First-principles data

According to DFT (PBEsol), TiNbO4 in I-4m2 has a volume of 12.1 Å³ per atom.

According to GFN1-xTB (tight binding), alpha-Ga<sub>4</sub>GeO<sub>8</sub> in C2/m has a volume of 11.5 Å³ per atom. As measured, it has a volume of 10.84 Å³/atom (diffraction).

According to modified Tersoff (force field), open-framework Si (Si24) (+1.6% [001] uniaxial strain) (remark: doubtful: it relaxed to a cell whose proportions differ from the given one's by over 8%) has a volume of 22.1 Å³ per atom. When unstrained Si (Fd-3m) is measured, the volume is 20.02 Å³/atom (298 K, diffraction).

At the PET-OMat-S (machine-learned potential) level, intermetallic Sc<sub>5</sub>Ag<sub>4</sub>Cd in P4/mmm shows a volume of 20.7 Å³ per atom.